Calculated properties

Cs2SnI6 in Fm-3m, (111) surface, 13.9 Å film | DFT (r2SCAN) | EA: 5.3 eV
AlNbN2Br2 in Pm, sheet, 1 layer | DFT (LDA) (remark: doubtful) | EA: 4.8 eV
In2GaP2As in Imm2, (100) surface, 8.3 Å film | DFT (LDA) | EA: 4.1 eV
AlIn₂P₃ (010) in Imm2, 18.2 Å thick film | r²SCAN+D3(BJ) | EA: 4.0 eV
ordered InP₀.₈As₀.₂ (11-20) in R3m, 6.4 Å thick film | DFT (r2SCAN) | EA: 4.5 eV
2H-molybdenum ditelluride in P6₃/mmc, atomically thin sheet, layer number N = 1 | rev-vdW-DF2 | EA: 4.0 eV; vs experiment: MoTe2 (P63/mmc): electron affinity = 4.14 eV (film, 5.6 nm, UPS valence edge combined with the Tauc gap)
ZrSSe in P3m1, atomically thin sheet, layer number N = 1 | rev-vdW-DF2 (remark: doubtful) | EA: 5.3 eV
LaTaO₄ (lanthanum tantalate) in P2/c, (010)-oriented surface, 5.7 Å thick film | r²SCAN+D3(BJ)-ATM | EA: 2.2 eV
ordered InTe₀.₅Se₀.₅ in R3m, atomically thin sheet, 2L | r²SCAN+D3(BJ) (remark: doubtful) | EA: 4.1 eV
CdTeMoO₆ in P-42₁m, atomically thin sheet, layer number N = 1 | DFT (PBEsol) | EA: 4.8 eV
HfZrSe4 in P21/m, sheet, 2 layers | PBE+D3(BJ) | EA: 5.1 eV
InSb₃Se₃Te₃ in Pm, atomically thin sheet, layer number N = 1 | PBE+D3(BJ) (remark: doubtful) | EA: 4.8 eV
InBNSb (11-20) in P3m1, 3.6 Å thick film | rev-vdW-DF2 | EA: 4.1 eV
PtZrHfS₆, atomically thin sheet | DFT (PBE) | EA: 5.0 eV
beta-potassium bismuth sulfide (11-20), 8.2 Å thick film | RPBE | EA: 2.2 eV
HfO₂ (hafnium oxide) in P-3m1, atomically thin sheet, layer number N = 1 | HSE06@PBE | EA: 2.4 eV; vs experiment: HfO2 (phase not stated): electron affinity = 2.7 eV
ordered Ga₀.₂₅Al₀.₇₅P₀.₂₅Sb₀.₇₅ (010) in Cm, 8.5 Å thick film | PW91 | EA: 4.0 eV
Si3N4, (0001) film, about 7 Å thick, with P for the outermost N | PW91 | EA: 4.4 eV
Ge3Si in P3m1, (11-20) surface, 8.0 Å film, hydrogen-capped | revPBE | EA: 3.1 eV
ordered CdS₀.₆Se₀.₄ (11-20) in R-3m, 4.0 Å thick film | r²SCAN+D4 | EA: 4.2 eV
Bi₃SbTe₆, atomically thin sheet | hybrid DFT (HSE06) | EA: 4.4 eV
α-quartz silica (0001) in P3₂21, 12.7 Å thick film | HSE06@PBE | EA: 4.0 eV; vs experiment: SiO2 (phase not stated): electron affinity = 0.9 eV
ordered Ga₀.₅Al₀.₅N (100) in Pmn2₁, 6.3 Å thick film | DFT (LDA) | EA: 4.0 eV
ordered In₀.₅Ga₀.₅P₀.₅As₀.₅ (010) in Pm, 18.3 Å thick film | HSE06@PBE | EA: 3.8 eV
rutile germanium dioxide (110), 12.5 Å thick film | revPBE+D3 | EA: 6.3 eV
ZnMgHF₃ (110) in Cmcm, 13.5 Å thick film | HSE06@PBE | EA: 2.1 eV
wurtzite AlN in P63mc, (10-10) surface, 16.2 Å film | DFT (PBE) | EA: 2.9 eV; vs experiment: AlN (P63mc): electron affinity = 1.9 eV
WSeTe in P6₃mc, atomically thin sheet, 2L | DFT (LDA) (remark: doubtful) | EA: 3.3 eV
rutile-type zirconia (100), 9.8 Å thick film | DFT (PBE) | EA: 3.6 eV; vs experiment: ZrO2 (phase not stated): electron affinity = 2.5 eV
SnSb₂Te₄ in R-3m, atomically thin sheet, 2L | DFT (PBEsol) | EA: 4.4 eV
rhombohedral Sb in R-3m, (11-20) surface, 6.6 Å film | DFT (PBE) | EA: 4.4 eV
ordered AgTa₀.₅Nb₀.₅O₃ (11-20) in R-3, 5.5 Å thick film | DFT (LDA) | EA: 3.7 eV